Simulation summary

- trigonal Mg$_6$Pd$_2$Ga in P-3m1, no. 164: r²SCAN theoretical band gap 0.00 eV
- rhombohedral CaPdH$_6$ in R-3m, no. 166: DD-r2SCANH theoretical band gap 2.74 eV
- rhombohedral Ca$_3$SiO$_5$, +1% axial strain in the [0001] direction: PBEsol theoretical band gap 3.31 eV
- trigonal HfSnS$_4$ in P3m1, no. 156, +1.5% axial strain in the [1-100] direction: HSE06+D3 theoretical band gap 2.04 eV
- triclinic OsSi$_4$P$_4$ in P1, no. 1, +3% axial strain in the [010] direction: HISS theoretical band gap 2.46 eV
- hexagonal ZrV$_2$C in P6$_3$/mmc, no. 194: HSE12s+SOC theoretical band gap 0.00 eV
- hexagonal ordered Cs$_{0.5}$Rb$_{0.5}$LaO$_2$ in P-6m2, no. 187, (0001) biaxial strain, ε = +3%: HSE06 theoretical band gap 4.47 eV
- 1T-HfSe$_2$, +0.8% axial strain in the [1-100] direction: HSE06+D3 theoretical band gap 1.15 eV [experimental value: unstrained HfSe2 (P-3m1): band gap 1.1 eV]